We ran r2SCAN on Ba2FeWO6 in Fm-3m and found that its cell parameter a is 8.094 Å, its ρ is 7.647 g cm⁻³ and its average nearest-neighbor distance is 2.144 Å. Experimentally, it has a = 8.135 Å (diffraction). When Ca4Cu4SbAs3 in I4mm (at 5 GPa) is calculated with r2SCAN, the cell parameter a is 5.863 Å, the unit-cell parameter c is 13.28 Å, the ρ is 5.537 g cm⁻³, the average nearest-neighbor distance is 2.676 Å, the shortest bond length from Ca to its first coordination sphere is 2.859 Å and the first-shell Ca bond distance (max.) is 3.396 Å. When NbAsP in C2/m is calculated with r2SCAN, the cell parameter a is 9.091 Å, the b-axis lattice constant is 3.345 Å, the unit-cell parameter c is 7.734 Å, the ρ is 6.381 g cm⁻³, the average nearest-neighbor distance is 2.553 Å and the β angle of the conventional unit cell is 118.4 °. When Mg₃Y₆Al₂In in Immm is calculated with r2SCAN, the cell parameter a is 5.240 Å, the b-axis lattice constant is 7.427 Å, the unit-cell parameter c is 15.73 Å, the ρ is 4.205 g cm⁻³ and the average nearest-neighbor distance is 3.186 Å.